Computed values

FeRuP (space group Pnma) was studied in r²SCAN, where its site magnetic moment (max.) equals 2.99 μ_B, its magnetic polarization J equals 0.90 T, its modulus of the electron spin polarization P(E$_F$) equals 39 % and its ferromagnetic stabilization energy relative to the lowest competing magnetic order equals 59.9 meV per magnetic atom. Within r²SCAN, Gd$_2$GeMoO$_8$ (space group I$\bar{4}$) is found to have a site magnetic moment (max.) of 6.89 μ_B, a magnetic polarization J of 0.00 T and a ferromagnetic stabilization energy relative to the lowest competing magnetic order of -1 meV per magnetic atom. CoZrBr$_6$ (space group P$\bar{3}$1c) was studied in r²SCAN+U (remark: the magnetic order is undecided), where its site magnetic moment (max.) equals 2.67 μ_B, its magnetic polarization J equals 0.00 T and its ferromagnetic stabilization energy relative to the lowest competing magnetic order equals 0.0 meV per magnetic atom. Within r²SCAN+U, Sr$_2$FeRhO$_6$ (space group C2/m) is found to have a site magnetic moment (max.) of 3.91 μ_B, a magnetic polarization J of 0.68 T, a modulus of the electron spin polarization P(E$_F$) of 100 % and a ferromagnetic stabilization energy relative to the lowest competing magnetic order of 58 meV per magnetic atom. Within r²SCAN, LiCo$_6$P$_4$ (space group P$\bar{6}$m2) is found to have a site magnetic moment (max.) of 0.64 μ_B, a magnetic polarization J of 0.00 T, a modulus of the electron spin polarization P(E$_F$) of 0.0 % and a ferromagnetic stabilization energy relative to the lowest competing magnetic order of -9 meV per magnetic atom. Within r²SCAN, MnCrO$_3$(OH) (space group Pm) is found to have a site magnetic moment (max.) of 2.45 μ_B, a magnetic polarization J of 0.00 T and a ferromagnetic stabilization energy relative to the lowest competing magnetic order of -37.1 meV per magnetic atom. K$_5$Ba$_2$MnSi$_2$ (space group Amm2) was studied in r²SCAN, where its site magnetic moment (max.) equals 3.89 μ_B, its magnetic polarization J equals 0.00 T, its modulus of the electron spin polarization P(E$_F$) equals 10 % and its ferromagnetic stabilization energy relative to the lowest competing magnetic order equals -166 meV per magnetic atom. Within r²SCAN+U, Mn$_5$O$_4$F$_2$ (space group C2) is found to have a site magnetic moment (max.) of 4.07 μ_B, a magnetic polarization J of 0.00 T and a ferromagnetic stabilization energy relative to the lowest competing magnetic order of -117 meV per magnetic atom. In experiments on NiAs2O6 (P-31m), the ordered moment is 2.11 μB (for Ni, neutron powder diffraction). NiAs$_2$O$_6$ (space group P$\bar{3}$1m) was studied in r²SCAN, where its site magnetic moment (max.) equals 1.71 μ_B, its magnetic polarization J equals 0.00 T and its ferromagnetic stabilization energy relative to the lowest competing magnetic order equals -11 meV per magnetic atom. Within r²SCAN+rVV10, KCaFe4As4 (space group P4/mmm) is found to have a site magnetic moment (max.) of 2.82 μ_B, a magnetic polarization J of 0.00 T, a modulus of the electron spin polarization P(E$_F$) of 0.0 % and a ferromagnetic stabilization energy relative to the lowest competing magnetic order of -146 meV per magnetic atom. CsCoAlF6 (space group C2/m) was studied in r²SCAN+U, where its site magnetic moment (max.) equals 2.63 μ_B, its magnetic polarization J equals 0.00 T and its ferromagnetic stabilization energy relative to the lowest competing magnetic order equals -3 meV per magnetic atom. Measurements on MnPt (P4/mmm) find an ordered moment of 4.3 μB (for Mn, neutron diffraction). MnPt (space group P4/mmm) was studied in GGA-PBE, where its site magnetic moment (max.) equals 3.68 μ_B, its magnetic polarization J equals 0.00 T, its modulus of the electron spin polarization P(E$_F$) equals 0.0 % and its ferromagnetic stabilization energy relative to the lowest competing magnetic order equals -312 meV per magnetic atom. Rb2CoGaS4 (space group C2) was studied in r²SCAN, where its site magnetic moment (max.) equals 2.54 μ_B, its magnetic polarization J equals 0.00 T and its ferromagnetic stabilization energy relative to the lowest competing magnetic order equals -10 meV per magnetic atom. Within r²SCAN, CaEu$_2$UN$_4$ (space group I4/mmm) is found to have a site magnetic moment (max.) of 6.39 μ_B, a magnetic polarization J of 1.30 T, a modulus of the electron spin polarization P(E$_F$) of 100 % and a ferromagnetic stabilization energy relative to the lowest competing magnetic order of 17 meV per magnetic atom. Within r²SCAN+U+rVV10, CoB$_2$O$_3$F$_2$ (space group Cmc2$_1$) is found to have a site magnetic moment (max.) of 2.58 μ_B, a magnetic polarization J of 0.00 T and a ferromagnetic stabilization energy relative to the lowest competing magnetic order of -1 meV per magnetic atom. Within r²SCAN+rVV10, monoclinic Gd$_2$O$_3$ (space group C2/m) is found to have a site magnetic moment (max.) of 6.85 μ_B, a magnetic polarization J of 0.00 T and a ferromagnetic stabilization energy relative to the lowest competing magnetic order of -5 meV per magnetic atom. Within PBE+U, Rb$_2$NaMnCl$_6$ (space group P2$_1$/c) is found to have a site magnetic moment (max.) of 3.94 μ_B, a magnetic polarization J of 0.16 T and a ferromagnetic stabilization energy relative to the lowest competing magnetic order of 6 meV per magnetic atom. Within r²SCAN+rVV10, YTiS$_3$ (space group Pnma) is found to have a site magnetic moment (max.) of 0.74 μ_B, a magnetic polarization J of 0.12 T, a modulus of the electron spin polarization P(E$_F$) of 100 % and a ferromagnetic stabilization energy relative to the lowest competing magnetic order of 5.8 meV per magnetic atom. Within r²SCAN, Mg2CoNi3 (space group R-3m) is found to have a site magnetic moment (max.) of 1.85 μ_B, a magnetic polarization J of 0.42 T, a modulus of the electron spin polarization P(E$_F$) of 49 % and a ferromagnetic stabilization energy relative to the lowest competing magnetic order of 94 meV per magnetic atom. monoclinic RuAg2SbO6 (space group C2) was studied in r²SCAN, where its site magnetic moment (max.) equals 1.46 μ_B, its magnetic polarization J equals 0.00 T and its ferromagnetic stabilization energy relative to the lowest competing magnetic order equals -45.8 meV per magnetic atom. MnFe$_2$P$_2$ (space group I4/mmm) was studied in r²SCAN, where its site magnetic moment (max.) equals 4.13 μ_B, its magnetic polarization J equals 0.71 T, its modulus of the electron spin polarization P(E$_F$) equals 26 % and its ferromagnetic stabilization energy relative to the lowest competing magnetic order equals 93 meV per magnetic atom. RbCr$_2$F$_6$ (space group P4mm) was studied in r²SCAN+U, where its site magnetic moment (max.) equals 3.05 μ_B, its magnetic polarization J equals 0.00 T and its ferromagnetic stabilization energy relative to the lowest competing magnetic order equals -7 meV per magnetic atom. Within r²SCAN, Nb3MnCo4B2 (space group P4/mbm) is found to have a site magnetic moment (max.) of 1.14 μ_B, a magnetic polarization J of 0.39 T and a modulus of the electron spin polarization P(E$_F$) of 70 %. Within GGA-PBE, Ta$_2$FeB$_2$ (space group P4/mbm) is found to have a site magnetic moment (max.) of 1.75 μ_B, a magnetic polarization J of 0.00 T, a modulus of the electron spin polarization P(E$_F$) of 0.0 % and a ferromagnetic stabilization energy relative to the lowest competing magnetic order of -27 meV per magnetic atom. ZrTi$_2$AlSi (space group I4/mmm) was studied in r²SCAN, where its site magnetic moment (max.) equals 0.71 μ_B, its magnetic polarization J equals 0.00 T, its modulus of the electron spin polarization P(E$_F$) equals 0.0 % and its ferromagnetic stabilization energy relative to the lowest competing magnetic order equals -2 meV per magnetic atom. Tl$_2$Cr$_2$O$_7$ (space group I4$_1$/a) was studied in r²SCAN+U (remark: the magnetic order is undecided), where its site magnetic moment (max.) equals 1.73 μ_B, its magnetic polarization J equals 0.37 T and its modulus of the electron spin polarization P(E$_F$) equals 69 %. Ra3BiMnF5 (space group P4/nmm) was studied in r²SCAN+U, where its site magnetic moment (max.) equals 4.50 μ_B, its magnetic polarization J equals 0.00 T and its ferromagnetic stabilization energy relative to the lowest competing magnetic order equals -185 meV per magnetic atom. Ti$_3$Fe$_3$SiAs$_2$ (space group P$\bar{6}$2m) was studied in r²SCAN, where its site magnetic moment (max.) equals 2.12 μ_B, its magnetic polarization J equals 0.18 T, its modulus of the electron spin polarization P(E$_F$) equals 5 % and its ferromagnetic stabilization energy relative to the lowest competing magnetic order equals -75 meV per magnetic atom. FeF$_4$ (space group P4$_2$/mnm) was studied in r²SCAN+U+rVV10, where its site magnetic moment (max.) equals 3.18 μ_B, its magnetic polarization J equals 0.00 T and its ferromagnetic stabilization energy relative to the lowest competing magnetic order equals -111 meV per magnetic atom. Ba3CaMn3O9 (space group P-6m2) was studied in r²SCAN+U, where its site magnetic moment (max.) equals 4.11 μ_B, its magnetic polarization J equals 0.00 T and its ferromagnetic stabilization energy relative to the lowest competing magnetic order equals -83 meV per magnetic atom. NaMnZnAs2 (space group I-4m2) was studied in r²SCAN, where its site magnetic moment (max.) equals 3.86 μ_B, its magnetic polarization J equals 0.44 T, its modulus of the electron spin polarization P(E$_F$) equals 100 % and its ferromagnetic stabilization energy relative to the lowest competing magnetic order equals 32 meV per magnetic atom. Within r²SCAN, CoMn$_3$S$_4$ (space group Pm) is found to have a site magnetic moment (max.) of 4.12 μ_B, a magnetic polarization J of 0.14 T and a ferromagnetic stabilization energy relative to the lowest competing magnetic order of -195 meV per magnetic atom.